Computed values

## elpasolite cesium silver indium chloride, Se_Cl, 16.7% Se substitution
PBE results
total magnetic moment per cell: 0.999 μB
largest atomic spin magnetic moment: 0.335 μB

## Sn2Ge3CSi4 [No. 8]
MACE-MPA-0 (machine-learned potential) results
compression modulus: 68 GPa

## scandium aluminate (ScAlO3) [No. 148], (11-20) slab, 10.0 Å thick
SevenNet-l3i5 (machine-learned potential) results
γ_surf: 1.4 J/m²

## magnesium titanate (MgTiO3), N_O in a sheet, sublattice concentration 1/18
PBEsol results
total magnetic moment per cell: 1 μB
largest atomic spin magnetic moment: 0.553 μB

## AgCuO4 [No. 74], (110) slab, 4.1 Å thick
PBEsol results
average DOS within approximately ±0.2 eV of the Fermi level: 0.990 states/eV per atom

## SnSi3O8 [Cmmm], neutral Si vacancy (site 1 of 2), 24-atom cell
optB88-vdW results
total magnetic moment per cell: 3.96 μB
largest atomic spin magnetic moment: 0.552 μB

## hcp copper [No. 194], (10-10) slab, 8.7 Å thick
PBEsol results
work function φ: 4.7 eV
experiment: Cu (Fm-3m): work function 4.7 eV (photoelectric)

## wurtzite gallium phosphide [No. 186], Cd_Ga, doped at 1 in 18, biaxially strained by -0.75% in the (0001) plane
LDA results
remark: doubtful: it includes the strain energy of another functional's geometry
ΔE_sub: 1.6 eV

## aluminum antimonide (AlSb), (110) slab, 15.2 Å thick
PBEsol results
electron affinity χ: 4.4 eV
experiment: electron affinity 3.65 eV (single crystal, (110) face, photoelectric threshold minus gap)

## Pt2SSe2Te [No. 8], (010) slab, 7.6 Å thick
PBE results
work function φ: 5.0 eV

## diamond cubic Si [Fd-3m]
PET-OMAD-S (machine-learned potential) results
cell volume per atom: 20 Å^3/atom
experiment: volume 20.02 Å³/atom (300 K, diffraction)

## AlAsN2O [Cc]
PBEsol results
smallest interatomic separation: 1.700 Å

## Ti3Nb2N5 [No. 71]
PBE results
average DOS within approximately ±0.2 eV of the Fermi level: 0.448 states/eV per atom

## alpha-Al2O3 [R-3c], (0001) surface, 10.8 Å film
LDA results
electron affinity χ: 2.1 eV
experiment: Al2O3 (amorphous): electron affinity 3 eV

## SnGe6C [No. 156], neutral Vac_Ge (site 6 of 6), 32-site supercell
PBEsol results
mean radial displacement of the defect's first coordination shell (positive outward): -0.198 Å
maximum host-atom displacement Δr_max: 0.564 Å

## SrCaTi2O6 [No. 225]
optB88-vdW results
Hill-averaged shear modulus GH: 112.2 GPa
modulus of elasticity (Hill average): 279.1 GPa
polycrystalline Poisson's ratio ν (Hill average): 0.244
longitudinal sound velocity vl (polycrystalline): 8.603 km/s
transverse acoustic velocity vT in polycrystalline form: 5.006 km/s
elastic Debye temperature θD: 725.3 K

## TaN [P-6m2], (11-20) surface, 4.4 Å film
PBE results
work function φ: 4.2 eV
experiment: TaN (phase not stated): work function 4.3 eV (film, approximate, gate metal)

## Ge4SSe2Te [No. 160], neutral Te_i, 32-site supercell
PBE results
maximum host-atom displacement Δr_max: 2.856 Å

## SnSi2O6 [C2]
PBE results
maximum zone-centre phonon frequency ω_max of the modelled cell: 1057 1/cm

## ZrSeTe [No. 164], two-dimensional crystal, 2 layers thick
LDA results
average DOS within approximately ±0.2 eV of the Fermi level: 0.237 states/eV per atom

## V2MnCoSb2 [No. 160]
PET-OMat-S (machine-learned potential) results
softest optical mode frequency at q = 0 (negative if unstable): 110.0 1/cm

## rock-salt NaBr [Fm-3m], (110) surface, 8.4 Å film
PBEsol results
electron affinity χ: 2.3 eV
experiment: NaBr (Fm-3m): electron affinity 0.4 eV (experimental parameter quoted from the review by Poole et al.)

## B3N2P [P3m1], neutral P vacancy, 24-atom cell
r2SCAN results
average DOS within approximately ±0.4 eV of the Fermi level: 0.133 states/eV per atom

## NbMo2WSe8 [No. 25]
RPBE results
average DOS within approximately ±0.4 eV of the Fermi level: 0.276 states/eV per atom

## PbGeCSi [R3m]
SCAN results
calculated electronic band gap: 0.0 eV

## SiGe [No. 156], Sb_Si (site 2 of 6), sublattice concentration 1/18
PBE results
remark: doubtful
total magnetic moment per cell: 0.001 μB
largest atomic spin magnetic moment: 0.000 μB

## In3Ga2P3As2 [Imm2]
PET-OMAD-S (machine-learned potential) results
remark: without LO-TO splitting
highest optical phonon frequency at Γ: 337 1/cm

## titanium nitride (TiN), F_N, sublattice concentration 1/16
PBE results
average DOS within approximately ±0.4 eV of the Fermi level: 0.400 states/eV per atom

## hafnium diselenide (HfSe2), neutral Vac_Se in a sheet, 36-site supercell
LDA results
calculated widest gap in the density of states around EF: 0.771 eV
calculated highest occupied to lowest unoccupied eigenvalue gap: 0.000 eV

## Ni2CuSn [No. 40], (100) slab, 6.4 Å thick
PBE results
work function φ: 4.6 eV

## Mg3La3TlGa2 [No. 143], neutral Vac_Ga (next to 3 La and 6 Mg), 27-site supercell
LDA results
remark: doubtful
total magnetic moment per cell: 0.000 μB
largest atomic spin magnetic moment: 0.000 μB

## Na3LiCr2O8 [No. 38]
PET-OMAD-S (machine-learned potential) results
compression modulus: 39 GPa